We ran r2SCAN on the tetragonal AGS (110) surface (10.0 Å film) and found that its electron affinity (EA) is 4.09 eV.
We ran HSE06 on a neutral Mg antisite on the I site (MgI) in a sheet of magnesium diiodide (36-atom cell) and found that its electron affinity (EA) is 2.81 eV.
When the gamma-YDS (010) surface (5.4 Å film) is calculated with HSE06@PBE, the electron affinity (EA) is 2.02 eV.
We ran PBE on the ordered Cd0.2Zn0.8Te (100) surface (I-4m2) (4.4 Å film) and found that its electron affinity (EA) is 3.23 eV.
When a 2D sheet of PtHfS4 (P2/m) (1 layer) is calculated with PBE+D3(BJ), the electron affinity (EA) is 5.13 eV.
When a (001) slab of low cristobalite (silicon(IV) oxide) (10.6 Å film) is calculated with PW91, the electron affinity (EA) is 3.85 eV. Experimentally, SiO2 (amorphous) has an electron affinity of 0.9 eV (298 K).
When a neutral Mn monovacancy (VMn) in a sheet of H2MnO2 (35-atom cell) is calculated with r²SCAN+rVV10 (remark: not the ground state), the electron affinity (EA) is 2.42 eV.
We ran PBE on a (110) slab of sphalerite (zinc(II) sulfide) (9.5 Å film) and found that its electron affinity (EA) is 3.52 eV. Experimentally, the (110) surface of ZnS (F-43m) has an electron affinity of 3.8 eV ((110) face, photoemission ionisation energy minus band gap).
When the (0001) surface of ilmenite-type LiNbO3 (R-3) (18.9 Å film) is calculated with LDA, the electron affinity (EA) is 3.13 eV. As measured, LiNbO3 (R3c) has an electron affinity of 1.5 eV.
We ran PBEsol on the Nb2CO2Se (100) surface (P21) (10.9 Å film) and found that its electron affinity (EA) is 5.85 eV.
When a 2D sheet of lead monoselenide (Cmcm) (2 layers) is calculated with HSE06@PBE, the electron affinity (EA) is 3.22 eV. Measurements on PbSe (Fm-3m) find an electron affinity of 4.2 eV.
We ran PBE+D3(BJ) on a 2D sheet of MoSSe (P-3m1) (2 layers) and found that its electron affinity (EA) is 4.56 eV.
When the HgGeSe2 (100) surface (Pmn21) (7.8 Å film) is calculated with PBEsol, the electron affinity (EA) is 5.00 eV.
When the AlGa2NAs2 (100) surface (I-4m2) (7.6 Å film) is calculated with r2SCAN, the electron affinity (EA) is 4.84 eV.
We ran HSE06@PBE on a neutral Mo antisite on the Se site (MoSe) in a sheet of molybdenum(IV) selenide (under -1% of biaxial strain in its plane, 36-atom cell) (remark: doubtful) and found that its electron affinity (EA) is 3.82 eV.
When the (010) surface of SnGe2Te3 (Cm) (6.5 Å film) is calculated with PBE, the electron affinity (EA) is 4.31 eV.
When a 2D sheet of GeCrTe3 (R-3) (2 layers) is calculated with LDA, the electron affinity (EA) is 4.88 eV.
When a 2D sheet of Sb2Se2Te is calculated with HSE06, the electron affinity (EA) is 4.71 eV.
When the ordered GeTe0.5Se0.5 (11-20) surface (R3m) (4.0 Å film) is calculated with PBE, the electron affinity (EA) is 4.10 eV.
We ran optB88-vdW on the sodium bismuth disulfide (11-20) surface (R-3m) (4.1 Å film) and found that its electron affinity (EA) is 2.66 eV.
When the Pb3Se2Te (001) surface (Immm) (13.2 Å film) is calculated with LAK, the electron affinity (EA) is 3.45 eV.
When the muriate of potash (001) surface (9.4 Å film) is calculated with PBE+D3, the electron affinity (EA) is 1.18 eV. As measured, KCl (Fm-3m) has an electron affinity of 0.4 eV.
When the ilmenite-type sodium metaniobate (10-11) surface (R-3) (17.9 Å film) is calculated with HSE06+D3(BJ), the electron affinity (EA) is 2.26 eV.
When a 2D sheet of tungsten dioxydifluoride (Cmcm) (3 layers) is calculated with rev-vdW-DF2, the electron affinity (EA) is 6.56 eV.
We ran PBEsol on the germanium(II) sulfide (11-20) surface (R3m) (5.6 Å film) and found that its electron affinity (EA) is 4.13 eV. When GeS (Pnma) is measured, the electron affinity is 4.11 eV (photoemission ionisation energy minus band gap).
We ran PBEsol on the aluminium nitride (10-10) surface (10.8 Å film) and found that its electron affinity (EA) is 3.04 eV. Measurements on AlN (wurtzite, P63mc) find an electron affinity of 1.9 eV (298 K).
We ran PBEsol on the ordered GeS0.2Se0.4Te0.4 (010) surface (Cm) (8.0 Å film) and found that its electron affinity (EA) is 4.25 eV.
When the (11-20) surface of HgZnS2 (P3m1) (3.9 Å film) is calculated with HSE06@PBE, the electron affinity (EA) is 3.57 eV.
We ran WC on the CuPt-ordered GaAs0.5Sb0.5 (11-20) surface (R3m) (10.6 Å film) and found that its electron affinity (EA) is 4.16 eV.
When the (110) surface of Na2PtH6 (Fm-3m) (5.1 Å film) is calculated with HSE06@PBE, the electron affinity (EA) is 1.69 eV.
We ran PBE0@PBE on the Al2InAs3 (100) surface (I-4m2) (4.1 Å film) and found that its electron affinity (EA) is 3.12 eV.
We ran HSE06@PBE on a (001) slab of villiaumite (sodium fluoride) (9.3 Å film) and found that its electron affinity (EA) is 0.91 eV.